Calculated properties

We ran r2SCAN+rVV10 on an ultrathin sheet of antimony oxybromide in #129 (1-layer) and found that its theoretical bandgap is 2.05 eV. When a FeSi-type ruthenium monosilicide(0 0 1) slab in #198 (t_film = 4.7 Å) is calculated with r2SCAN, the theoretical bandgap is 0.00 eV. When bulk RuSi (P213) is measured, the band gap is 0.26 eV (electrical transport). When an Au2Cu(0001) slab in #164 (t_film = 6.6 Å) is calculated with WC, the theoretical bandgap is 0.00 eV. We ran r2SCAN+SOC on a NaSn2As2(11-20) slab in #166 (t_film = 8.1 Å) and found that its theoretical bandgap is 0.00 eV. Experiment gives bulk NaSn2As2 (R-3m) a band gap of 0 eV (a metal, no gap). When Ga4P2AsSb in #160 is calculated with r2SCAN+D3(BJ), the theoretical bandgap is 0.00 eV. When the (100) surface of Ga2AlP3 in I-4m2 (3.9 Å film) is calculated with HSE06@PBE, the theoretical bandgap is 2.77 eV. When a (10-10)-cut slab of CaGa2 (about 8 Å thick, with aluminum in place of the outermost gallium) is calculated with PBEsol, the theoretical bandgap is 0.00 eV. When WSSe in #160 is calculated with HSE06@PBE, the theoretical bandgap is 1.24 eV. In the lab, WSSe (R3m) shows an optical gap of 1.84 eV (film, 1 layer, photoluminescence band centre). We ran RPBE on the (110) surface of B19 TiAu in Pmma (3.6 Å film) and found that its theoretical bandgap is 0.00 eV. When a LiIn(1 1 0) slab in #221 (t_film = 14.2 Å) is calculated with r2SCAN, the theoretical bandgap is 0.00 eV. When B4AlAs5 in #44 is calculated with PBE, the theoretical bandgap is 0.54 eV. We ran HSE06 on ordered Mg0.25Cd0.75O in #8 and found that its theoretical bandgap is 1.67 eV.